Calculated properties

When a (0001)-oriented rhombohedral PtFe₃ surface in R3̄m (thickness t = 4.3 Å) is calculated with r2SCAN, the work function Φ is 4.2 eV.
When a neutral indium vacancy (site 1 of 6) in rhombohedral AlIn₆As₄Sb₃ in R3m (42-atom cell, chemical potentials of the pure elements) is calculated with PBEsol (remark: doubtful: it relaxed to a cell whose proportions differ from the given one's by over 8%), the E_f is 1.8 eV.
When a (0 1 0)-oriented orthorhombic NiCdF₄ surface in Cmmm (thickness t = 10.4 Å) is calculated with PBEsol+DMFT, the largest paramagnetic-state d-shell local moment at long times is 1.939 μ_B and the largest instantaneous d-electron local moment is 1.955 μ_B.
When a neutral cesium vacancy in tetragonal CoK₂CsO₂ in I4/mmm (calculated in a cell of 30 atoms) is calculated with r2SCAN, the net spin magnetisation per cell is 11 μ_B and the maximum atom-resolved spin moment is 1.884 μ_B.
When the (010) surface of La2Co2Ge2N in C2/m (5.9 Å film) is calculated with HSE06, the calculated bandgap energy is 0.0 eV.
When Ge substituting for O (1-fold site) in α-V2O5 in Pmmn (1 in 20) is calculated with PBEsol, the a-axis length is 3.549 Å, the length of lattice vector b is 11.65 Å, the cell parameter along the c axis is 4.409 Å, the mean distance between the dopant and the closest atom is 1.891 Å and the lattice volume change on a per-atom basis is 2.453 %.
When a neutral aluminum-on-molybdenum antisite (next to 9 Al and 3 Pt) in rhombohedral Al₉PtMo₂ in R3 (calculated in a cell of 48 atoms) is calculated with HSE06 (remark: doubtful: the average over energy may be far from the value at the Fermi level itself, and can even change the other way), the density of electronic states g(E) within roughly 0.4 eV on either side of the Fermi level is 0.258 states/eV per atom.
We ran HSE06 on the (11-20) surface of Mg2Cd2Se3Te in R3m (4.3 Å film) and found that its calculated smallest direct gap is 3.334 eV.
When a (101̄0)-oriented hexagonal SnAgSc surface in P6₃mc (thickness t = 15.8 Å) is calculated with PBEsol, the density of electronic states g(E) within roughly 0.2 eV on either side of the Fermi level is 0.506 states/eV per atom.
When chlorine substituting for tellurium (site 2 of 2) in rhombohedral Pd₃RhTe₆ in R3 (on 1 of 18 sublattice sites) is calculated with HSE06, the energy of substitution is -0.2 eV.
When Br substituting for S (next to 1 Cd and 3 Hg) in MgCdHg6S8 in P-42m (1 in 16) is calculated with PBEsol+D3 (remark: doubtful: it includes the strain energy of another functional's geometry), the energy of substitution is 0.5 eV.
When a neutral Nb vacancy (next to 4 Cr and 4 Nb) in Nb3Cr in Fm-3m (32-atom cell) is calculated with LDA, the density of electronic states g(E) within roughly 0.4 eV on either side of the Fermi level is 1.225 states/eV per atom.
We ran HSE12 on a (3 1 1)-oriented fluorite-type In₂Pt surface (thickness t = 9.6 Å) (remark: doubtful: it includes the strain energy of another functional's geometry) and found that its surface formation energy is 1.3 J m⁻².
We ran r2SCAN on a (1 0 0)-oriented orthorhombic ordered MgS₀.₅Se₀.₅ surface in Pmmn (thickness t = 9.4 Å) and found that its EA is 3.4 eV.
When zinc substituting for gold (6-fold site) in hexagonal Au₅La in P6/mmm (10% Zn substitution) is calculated with r2SCAN, the a-axis length is 5.660 Å, the cell parameter along the c axis is 4.513 Å, the avg. dopant–NN distance (6 neighbors) is 2.724 Å and the lattice volume change on a per-atom basis is -1.077 %.
We ran PBEsol on CoPt2Ni4 in R3m and found that its lowest optical-branch frequency at the BZ center (negative for an imaginary mode) is 47.20 cm^-1.
When Hf substituting for Ta (next to 4 Mo and 4 Ta) in Ta7Mo in P-1 (1 in 28) is calculated with HSE06, the density of electronic states g(E) within roughly 0.4 eV on either side of the Fermi level is 0.919 states/eV per atom.
When a (0 0 1)-oriented monoclinic Au₂Pd₆Pt surface in C2/m (thickness t = 15.8 Å) is calculated with r2SCAN+SOC, the surface formation energy is 1.6 J m⁻².
When monoclinic CdAg₆Mg₅ in C2/m is calculated with r2SCAN, the average volume per atom is 18 Å³ per atom.
When aluminum substituting for tin in tetragonal SnGa₂La₂ in P4/mbm (on 1 of 6 sublattice sites) is calculated with PBEsol, the density of electronic states g(E) within roughly 0.4 eV on either side of the Fermi level is 0.633 states/eV per atom.
We ran HSE06 on a (1 1 0)-oriented tetragonal ZnRh₃W₂ surface in P4/mmm (thickness t = 5.9 Å) and found that its calculated bandgap energy is 0.0 eV.
We ran PBEsol on cubic IrNbMg₂ in F4̄3m and found that its lowest optical-branch frequency at the BZ center (negative for an imaginary mode) is 141.5 cm^-1.
When a two-dimensional (2D) nanosheet of monoclinic tin sesquisulfide in P2₁/m (1-layer slab) is calculated with r2SCAN+rVV10, the mean nearest-neighbour distance is 2.560 Å, the thickness between the outermost atoms is 3.803 Å, the a-axis length is 3.698 Å and the length of lattice vector b is 10.59 Å.
We ran AM05 on phosphorus substituting for tellurium (site 1 of 3) in tetragonal La₂SbTe₃ in P4/nmm (4.17% P substitution) and found that its density of electronic states g(E) within roughly 0.4 eV on either side of the Fermi level is 0.226 states/eV per atom.
We ran HSE06 on a (010) slab of Ga₂Sr₂BaSi₂ (~12 Å thick, indexed on the ordered crystal's axes) and found that its calculated bandgap energy is 0.0 eV.
We ran r2SCAN on a neutral yttrium vacancy (site 1 of 5) in tetragonal ordered Y₃In₀.₇₅Al₀.₂₅ in P4/mmm (calculated in a cell of 32 atoms) and found that its average outward displacement of the defect's nearest neighbors is -0.113 Å and its maximum host-atom displacement Δr_max is 0.190 Å.
We ran rev-vdW-DF2 on rhombohedral ScCsS₂ in R3̄m and found that its calculated width of the largest electronic gap close to E_F is 1.549 eV and its calculated HOMO-LUMO energy gap ΔE_HL is 1.549 eV.
We ran BEEF-vdW on a (112̄0)-oriented rhombohedral AgTi₃S₆ surface in R3̄ (thickness t = 11.7 Å) and found that its work function Φ is 5.6 eV.
When monoclinic TlNaS₂ in C2/m is calculated with PBEsol, the calculated bandgap energy is 0.7 eV.
When orthorhombic Sn₂CoFeCu in Pmma is calculated with PET-OMat-S (machine-learned potential), the bulk modulus B is 96 GPa.
We ran WC on a (0 1 0)-oriented orthorhombic SnPb₂Se₃ surface in Cmmm (thickness t = 9.1 Å) and found that its calculated bandgap energy is 0.3 eV. In experiments on SnPb2Se3 (alloy, Fm-3m), the band gap is 0.1 eV (film, doped, 2 K, infrared Landau-level magneto-spectroscopy).
We ran PBEsol+DMFT on a (1 0 0)-oriented tetragonal RhLaAsO surface in P4/nmm (thickness t = 6.1 Å) and found that its largest paramagnetic-state d-shell local moment at long times is 0.122 μ_B, its largest instantaneous d-electron local moment is 1.221 μ_B and its quasiparticle mass enhancement is 1.108.